Compound	Space group	Case	Functional	Remark	Result	expt.
Ga2AlNP2	Imm2, no. 44	-	SCAN	doubtful: it includes the strain energy of another functional's geometry	formation energy from the elements -0.5 eV per atom	-
elpasolite Na2LiAlH6	-	-	PBEsol	-	average ε∞ 3.772; directionally averaged long-wavelength refractive index 1.942; extraordinary minus ordinary refractive index 0.000	-
Ti2TaSn intermetallic	Cmcm, no. 63	-	AM05	doubtful: it includes the strain energy of another functional's geometry	formation energy from the elements -0.3 eV per atom	-
yttrium bismuth oxide (Y2BiO2)	I4/mmm, no. 139	(100)-plane biaxial strain: +2.4%	PBEsol	-	atomic volume 20 Å³ per atom	-
lanthanum zinc oxide (La2ZnO2)	I4/mmm, no. 139	-	SevenNet-l3i5 (machine-learned potential)	without LO-TO splitting	highest Γ-point phonon frequency 418 cm^-1	-
Cu2MgSiTe4	I-42m, no. 121	-	SCAN+rVV10	-	formation energy from the elements -0.3 eV per atom	-
Ni3Sn intermetallic	I4/mmm, no. 139	(110)-plane biaxial strain: -3%	HISS	-	electronic density of states near the Fermi level (within about 0.2 eV) 0.344 states/eV per atom; mean Fermi speed 7.934 10⁵ m/s; total energy per atom referenced to zero strain 16.74 meV atom⁻¹; average in-plane stress (tensile positive) -6.234 GPa	-
La2Cu2Al5Ga	Amm2	-	HSE06	-	calculated bandgap 0.0 eV	-
Y2RhAuAl4 intermetallic	Amm2, no. 38	-	MS0	-	atomic volume 19 Å³ per atom	-
magnesium zinc sulfide (MgZn3S4)	P-43m, no. 215	(001)-plane biaxial strain: -4.5%	PBEsol	-	calculated minimum vertical band gap 2.285 eV	Zn0.75Mg0.25S (alloy, P63mc): band gap = 3.95 eV (film, 300 K, optical transmission)
palladium platinum silicide (PdPtSi2)	Pmn21, no. 31	in the unit cell of CoPtSi2	AM05	-	calculated bandgap 0.0 eV	-
Tl2CaGeS4	I-42m, no. 121	-	HSE06	-	formation energy from the elements -0.8 eV per atom	-
NbRhSn intermetallic	F-43m, no. 216	-	LDA	-	atomic volume 19 Å³ per atom	volume = 19.21 Å³/atom (diffraction)
Sc3CSn	Pm-3m, no. 221	-	LAK	-	electronic density of states near the Fermi level (within about 0.4 eV) 0.433 states/eV per atom	-
RhCu2Al4 intermetallic	Cmmm, no. 65	-	LDA	-	electronic density of states near the Fermi level (within about 0.2 eV) 0.244 states/eV per atom; arithmetic mean of the Voigt and Reuss shear moduli 87.78 GPa; aggregate Young's modulus Y (VRH) 219.6 GPa; Poisson's ratio (Voigt–Reuss–Hill average) 0.251; polycrystalline longitudinal sound velocity 6.755 km/s; polycrystalline transverse sound velocity 3.897 km/s	-
LaCuP2	I-4m2	on the lattice of YCuP2	PBEsol+SOC	-	electronic density of states near the Fermi level (within about 0.2 eV) 0.231 states/eV per atom	-
beta-GaSe	-	-	rVV10	-	atomic volume 26 Å³ per atom	volume = 24.13 Å³/atom (diffraction)
TiZrCGe	P-6m2	-	TM	-	electronic density of states near the Fermi level (within about 0.2 eV) 0.367 states/eV per atom	-
Zr3SSe5	P3m1, no. 156	(0001)-plane biaxial strain: +1%	GFN1-xTB (tight binding)	doubtful: it relaxed to a cell whose proportions differ from the given one's by over 8%; without LO-TO splitting	highest Γ-point phonon frequency 246 cm^-1	-
CaAu2Al intermetallic	R-3m, no. 166	-	HSE06	-	electronic density of states near the Fermi level (within about 0.2 eV) 0.370 states/eV per atom; mean Fermi speed 9.445 10⁵ m/s	-
KLiS	P-6m2	-	SevenNet-0 (machine-learned potential)	-	arithmetic mean of the Voigt and Reuss shear moduli 17.13 GPa; aggregate Young's modulus Y (VRH) 41.99 GPa; c11 59.24 GPa; c12 18.59 GPa; c13 5.95 GPa; c33 52.64 GPa	-
CoAu2CuSn2	Immm	+0.75% uniaxial strain along [100]	PET-OMat-S (machine-learned potential)	not the ground state	lowest zone-center optical phonon frequency (negative if imaginary) 53.78 cm^-1	-
Nb6MoW5 intermetallic	Imm2, no. 44	-	PET-MAD-S 1.6 (machine-learned potential)	-	atomic volume 17 Å³ per atom	-
CoZn intermetallic	Pm-3m, no. 221	-	HSE06	doubtful	atomic volume 14 Å³ per atom	-